Computed values

We ran PBEsol on Ba3SnTi2O9 in Amm2 and found that its formation energy is -2.95 eV/atom.
When MgSnN2 in R-3m is calculated with r²SCAN (remark: doubtful: it includes the strain energy of another functional's geometry), the formation energy is -0.44 eV/atom.
We ran MACE-MPA-0 (machine-learned potential) on ZnBi2TiO6 in P4mm (remark: doubtful: it includes the strain energy of another functional's geometry) and found that its formation energy is -1.93 eV/atom.
When GaAl5PAs5 in P3m1 is calculated with SevenNet-l3i5 (machine-learned potential), the formation energy is -0.25 eV/atom.
We ran PBE on Mo3Mn2NiB in Fd-3m and found that its formation energy is -0.03 eV/atom.
When CsCl-type RbBr in Pm-3m is calculated with LDA, the formation energy is -2.17 eV/atom. Experimentally, RbBr (Fm-3m) has a formation enthalpy of -394.59 kJ/mol (298 K).
When NbNi in P-6m2 is calculated with SevenNet-0 (machine-learned potential), the formation energy is 0.07 eV/atom. Experiment gives Nb6.5Ni6.5 (alloy, R-3m) a formation enthalpy of -293.8 kJ/mol, or -0.2342 eV/atom (calorimetry).
We ran LDA on TaAsCl in P-6m2 (ordered, space group P-6m2, 0% unlike pairs) (remark: doubtful: it includes the strain energy of another functional's geometry) and found that its formation energy is -0.65 eV/atom.
When HfSn3Se8 in Cmmm is calculated with vdW-DF2 (remark: doubtful: it includes the strain energy of another functional's geometry), the formation energy is -0.18 eV/atom.
We ran r²SCAN+rVV10 on PbSiP2 in P3m1 (remark: doubtful: it includes the strain energy of another functional's geometry) and found that its formation energy is 0.01 eV/atom.
When PbZnAsI in Pmm2 is calculated with PBE (remark: doubtful: it includes the strain energy of another functional's geometry), the formation energy is -0.18 eV/atom.
We ran revPBE on Hf6AlSiC4 in P-6m2 and found that its formation energy is -0.85 eV/atom.
When Nb3Ta3PtAl in R3 is calculated with PBEsol, the formation energy is -0.31 eV/atom.
When HfTaCN in P4/mmm is calculated with PBEsol, the formation energy is -1.28 eV/atom.
When MnSi2 in Fm-3m is calculated with PBE, the formation energy is -0.07 eV/atom.
We ran r²SCAN on PdAuSn8 in C222 and found that its formation energy is -0.06 eV/atom.
When ordered Ta0.5Nb0.5C in P4/mmm is calculated with LDA (remark: doubtful: it includes the strain energy of another functional's geometry), the formation energy is -0.66 eV/atom.
We ran PET-OMAD-S (machine-learned potential) on YSc2AlN4 in Pm and found that its formation energy is -1.66 eV/atom.
We ran PET-MAD-S 1.6 (machine-learned potential) on GeSiCSn in Pmm2 (remark: doubtful: it relaxed to a cell whose proportions differ from the given one's by over 8%) and found that its formation energy is 0.45 eV/atom.
We ran SCAN on ordered In0.5Ga0.5As0.5Sb0.5 in Pm (remark: doubtful: it includes the strain energy of another functional's geometry) and found that its formation energy is -0.22 eV/atom.
When YScO3 in R-3c is calculated with SevenNet-l3i5 (machine-learned potential), the formation energy is -3.45 eV/atom.
We ran PBE+U on CsCr3TaO9 in Pmn21 and found that its formation energy is -2.35 eV/atom.
When TiSn2S3Se3 in P3m1 is calculated with PBE+D3(BJ), the formation energy is -0.69 eV/atom.
We ran PBE+D3 on ordered InSe0.75S0.25 in P-6m2 (remark: doubtful: it includes the strain energy of another functional's geometry) and found that its formation energy is -0.54 eV/atom.
We ran PET-OMAD-S (machine-learned potential) on an ultrathin sheet of PbI2 and found that its formation energy is -0.77 eV/atom.
We ran SCAN on A15 Nb3Sn (remark: doubtful: it includes the strain energy of another functional's geometry) and found that its formation energy is -0.25 eV/atom. When NbSn0.3333 (alloy, Pm-3n) is measured, the formation enthalpy is -21.59 kJ/mol (298 K, Knudsen effusion mass spectrometry at high temperature).
When ordered Ba0.5Sr0.5Hf0.5Ti0.5O3 in P42/mmc is calculated with PBE, the formation energy is -3.23 eV/atom.
When Ho4FeAs in P4/mcc is calculated with PBE, the formation energy is -0.41 eV/atom.
When Ag2CuIn in Pmm2 is calculated with PBE, the formation energy is 0.02 eV/atom.
When LaScO3 in P3m1 is calculated with LDA, the formation energy is -3.68 eV/atom.
When CdNi2O4 in I41/a is calculated with BLYP (remark: doubtful: it includes the strain energy of another functional's geometry), the formation energy is -1.04 eV/atom.
When sulvanite Cu3VS4 in P-43m is calculated with PBEsol, the formation energy is -0.63 eV/atom.